Crystal  Space group  Case  Method  V/N [Å^3/atom]  experiment
Hg3CdS4  #121  -  DFT-r2SCAN  26.0  -
Ni2Pt2Co3Fe3  #99  -  DFT-PBEsol  11.7  -
SnCaSr2O  #123  -  MS1  26.2  -
Co4Fe2Si3Ge  #25  -1% [001] uniaxial strain  DFT-PBEsol  11.7  -
BeHg3CdTe5  #160  -  MACE-MPA-0+D3(BJ) (machine-learned potential)  32.5  -
Ni7Si  #225  +2.4% [111] uniaxial strain  DFT-PBEsol  10.5  -
YOBr  #166  -  r2SCAN+D3(BJ)  20.8  -
Al4InN2As3  #160  -  PET-OMat-S (machine-learned potential)  18.9  -
CuLi8  #139  -  DFT-r2SCAN  17.7  -
Nb2TaN3  #155  -  DFT-HSE06  10.7  -
CsPCl6  #216  -  SCAN  32.6  -
TiSi3TaC5  P3m1  -  DFT-r2SCAN  11.7  -
W2B  I4/mcm  -  DFT-PBEsol  12.1  volume = 12.26 Å³/atom (diffraction)
Ba3PbO4  Amm2  -  WC  20.3  -
Ga4Te2SeS  #6  -  r2SCAN+D3(BJ)  26.8  -
Al2ZnCu3  #74  under biaxial strain of -3.6% in the (001) plane  MACE-MPA-0 (machine-learned potential)  12.6  -
InPd5Zr4  #123  +1% [110] uniaxial strain  DFT-HSE06  18.6  -
PtTaSe4  #10  -  rev-vdW-DF2  22.6  -
In2Rh4HfSi  #123  under biaxial strain of +2% in the (001) plane  PET-OMat-S (machine-learned potential)  16.2  -
InTlNa2Br4  #74  -  DFT-PBEsol  30.5  -
Al2Ga2NAs3  #156  -  DFT-PBEsol  19.5  -
C6H2B2F2Se4  #2  -  rVV10  15.8  -
K2CP2  #139  -  DFT-r2SCAN  37.9  -
Mg3Cd3S2Se4  #156  -2% [11-20] uniaxial strain  DFT-PBEsol  25.8  -